First-principles data

Formula  Symmetry  Case  lab value  Functional  Result
selenium dioxide (SeO2)  P212121  shear strain of +2.4% between the [100] and [001] directions  unstrained SeO2 (P42/mbc): refractive index 1.76 (at 589 nm)  HSE06+BSE  exciton binding energy (lowest direct state) 1.041 eV; lowest dipole-allowed exciton energy 3.856 eV; index of refraction n at a wavelength of 589 nm accounting for electron-hole attraction 2.177
NbNO2F6  C2/m  -  -  HSE06+BSE  exciton binding energy (lowest direct state) 3.130 eV; lowest dipole-allowed exciton energy 4.215 eV; index of refraction n at a wavelength of 589 nm accounting for electron-hole attraction 1.642
LiAcFeH6  P3m1  -1.5% uniaxial deformation along [0001], cell otherwise fixed  -  HSE06+BSE  exciton binding energy (lowest direct state) 0.641 eV
CH4N2Se  Pnma  fixed CH4N2S cell  -  HSE06+BSE  exciton binding energy (lowest direct state) 1.087 eV; lowest dipole-allowed exciton energy 3.258 eV; index of refraction n at a wavelength of 589 nm accounting for electron-hole attraction 2.094
C8H26Al2N4  P-1  at 4.5 GPa  -  G0W0+BSE  exciton binding energy (lowest direct state) 0.832 eV; lowest dipole-allowed exciton energy 5.419 eV; index of refraction n at a wavelength of 589 nm accounting for electron-hole attraction 1.776
Pb3Sb2O8  C2/m  -  -  HSE06+BSE  exciton binding energy (lowest direct state) 0.387 eV; lowest dipole-allowed exciton energy 2.945 eV; index of refraction n at a wavelength of 589 nm accounting for electron-hole attraction 2.550
GeCl3F3Si  C2/m  -  -  HSE06+BSE  exciton binding energy (lowest direct state) 1.890 eV; lowest dipole-allowed exciton energy 4.673 eV; index of refraction n at a wavelength of 589 nm accounting for electron-hole attraction 1.647
LiC2N3  Cmcm  -  -  HSE06+BSE  exciton binding energy (lowest direct state) 2.071 eV; index of refraction n at a wavelength of 589 nm accounting for electron-hole attraction 1.851
SO2  Aea2  -  -  HSE06+BSE  exciton binding energy (lowest direct state) 4.109 eV; lowest dipole-allowed exciton energy 3.658 eV; strong optical absorption onset E_onset at 10 μm⁻¹ 3.638 eV
Ca2CdO3  P-3m1  on the lattice of Ca2MgO3  -  G0W0+BSE  exciton binding energy (lowest direct state) 0.659 eV; index of refraction n at a wavelength of 589 nm accounting for electron-hole attraction 2.050
Rb2MgCaF6  Fm-3m  -  -  HSE06+BSE  exciton binding energy (lowest direct state) 1.413 eV; index of refraction n at a wavelength of 589 nm accounting for electron-hole attraction 1.524
carbonyl sulfide (COS)  R3m  at 0.5 GPa  COS (R3m): refractive index 1.574 (film, at 670 nm, 50 K, two-angle laser interferometry)  G0W0+BSE  exciton binding energy (lowest direct state) 3.845 eV; lowest dipole-allowed exciton energy 7.571 eV; index of refraction n at a wavelength of 589 nm accounting for electron-hole attraction 1.629